A neutral P interstitial in In3Ga2Al3P8 (space group Pm) (32-atom cell) was studied in r²SCAN+D3(BJ)-ATM (remark: doubtful), where its net μ_spin per cell equals 1 μ_B and its highest spin moment of any atom equals 0.188 μ_B. An Al-on-Ge substitution in Ca3Ga3Ge2Pd (space group #157) (1 in 6) was studied in SOGGA, where its substitution energy E_sub equals 1.22 eV. Within HSE06, the (11-20) surface of AlB2-type BaGa2 (space group P6/mmm) (4.4 Å film) (remark: doubtful: it includes the strain energy of another functional's geometry) is found to have a surface energy σ of 0.71 J/m^2. Within r2SCAN, Fe4TeSe3S4 (space group Cm) (remark: doubtful) is found to have an electron effective mass m* of 1.65 m0. F3Pd (space group #150) was studied in PET-MAD-S 1.6 (machine-learned potential), where its cell volume per atom equals 14.4 Å3/atom. When F3Pd (P321) is measured, the volume is 13.03 Å³/atom (diffraction). The (101) surface of Ti5Ru4Pd (space group P4/mmm) (9.0 Å film) was studied in HSE06, where its workfunction equals 3.76 eV. An Er-on-Ti substitution in geikielite (MgO3Ti) (space group #148) (1 in 8) was studied in PBEsol, where its net μ_spin per cell equals 4 μ_B and its highest spin moment of any atom equals 3.103 μ_B. Within r2SCAN, a neutral O self-interstitial in AlIn3O8Zn2 (space group #166) (28-atom cell, from the pure elements) is found to have a defect formation energy of 1.71 eV. Within PBEsol, MoO5V (space group #8) is found to have a ΔHf of -2.14 eV/atom. Within AM05, a Ni-on-Zn substitution in Ga3VZn3 (space group #166) (1 in 12) (remark: doubtful: it includes the strain energy of another functional's geometry) is found to have a substitution energy E_sub of -0.29 eV. NbRu4Ta3 (space group #139) was studied in PBEsol (remark: doubtful: the cell and its end members may not have kept one structure), where its energy of mixing ΔE_mix (reference states: TaRu and NbRu, both in space group P4/mmm) equals -0.552 meV atom⁻¹. Within vdW-DF-C09, CaWO4 (space group I41/a) (remark: doubtful: it includes the strain energy of another functional's geometry) is found to have a ΔHf of -2.91 eV/atom. As measured, it has a formation enthalpy of -392.5 kcal/mol (298 K). Within PBEsol, β-MoGe2 (space group I4/mmm) is found to have a density of states within about 0.4 eV of the Fermi energy of 0.255 states/eV per atom. Within r2SCAN, a Mn-on-vanadium substitution (12-fold site) in B4Mo3V3 (space group #5) (1 in 9) is found to have a density of states within about 0.4 eV of the Fermi energy of 0.393 states/eV per atom, a spin polarization P close to the Fermi level of 3.38 %, a net μ_spin per cell of 3.433 μ_B and a highest spin moment of any atom of 2.936 μ_B. An Al-on-Zn substitution (site 1 of 2) in GeN4SnZn2 (space group #82) (1 in 8) was studied in OFR2 (remark: doubtful: it includes the strain energy of another functional's geometry), where its substitution energy E_sub equals -1.47 eV. The (11-20) surface of PbMn2Cl6 (space group P-31m) (6.4 Å film) was studied in r2SCAN, where its surface energy σ equals 0.22 J/m^2. A (001)-oriented surface of AuSr2 (space group #58) (6.7 Å film) was studied in HSE06 (remark: doubtful: it includes the strain energy of another functional's geometry), where its surface energy σ equals 0.49 J/m^2. A Cl-on-O substitution in O3TiV (space group #148) (1 in 24) was studied in M06-SX, where its calculated widest DOS gap near the Fermi level EF equals 1.687 eV, its calculated HOMO-LUMO gap equals 1.687 eV, its net μ_spin per cell equals 1 μ_B and its highest spin moment of any atom equals 2.553 μ_B. Within PET-OMAD-S (machine-learned potential), an In-on-Ge substitution in Ge2OSc4 (space group #139) (1 in 10) is found to have a substitution energy E_sub of 0.99 eV. Within HSE03, YSc3Al4 (space group Im-3m) (remark: doubtful: it includes the strain energy of another functional's geometry) is found to have an energy of mixing ΔE_mix (reference states: YAl and ScAl, both in space group Pm-3m) of 30.43 meV atom⁻¹. A (010)-oriented surface of AlAs3Ga2 (space group #9) (10.4 Å film) was studied in LDA, where its IP equals 5.27 eV. The (11-20) surface of CoNi3Cu4 (space group R3m) (6.2 Å film) was studied in r²SCAN+rVV10, where its density of states within about 0.2 eV of the Fermi energy equals 0.700 states/eV per atom, its spin polarization P close to the Fermi level equals -56.85 % and its highest spin moment of any atom equals 2.119 μ_B. AlS8Ta4 (space group #216) was studied in SevenNet-l3i5 (machine-learned potential), where its ΔHf equals -1.07 eV/atom. Within HSEsol, a sheet of WMoS4 (space group Cmm2) (1 layer) is found to have an E_vac − E_CBM of 4.09 eV. Within r2SCAN, a (10-10)-oriented surface of Co4TaW (space group #164) (12.1 Å film) is found to have a density of states within about 0.2 eV of the Fermi energy of 1.292 states/eV per atom. Within r2SCAN, an As-on-Se substitution in FSeY (space group #187) (12.5% As) is found to have a cell length a of 3.963 Å, a unit cell dimension c of 4.049 Å, an avg. dopant–NN distance (12 neighbors) of 3.070 Å and a volume change per atom of 0.488 %. A (010)-oriented surface of CaF6Mn (space group #12) (8.6 Å film) was studied in HSEsol, where its E_vac − E_CBM equals 6.01 eV. AgBa4Li3Pd4Zn4 (space group #160) was studied in AM05, where its ΔHf equals -0.34 eV/atom. P substituting for As in Rb2KAs (space group P63/mmc) (1 in 8) was studied in HSE06 (remark: doubtful: it includes the strain energy of another functional's geometry), where its substitution energy E_sub equals 0.58 eV. A (010)-oriented surface of Li2NbO3 (space group #12) (13.2 Å film) was studied in PBEsol, where its IP equals 3.81 eV. A (001)-oriented surface of CoCu3Sn6 (space group #14) (4.6 Å film) was studied in r2SCAN, where its workfunction equals 4.40 eV. S substituting for O (3-fold site) in CaH12O6Cl2 (space group P321) (1 in 12) was studied in r²SCAN+D3(BJ)-ATM, where its substitution energy E_sub equals 3.22 eV.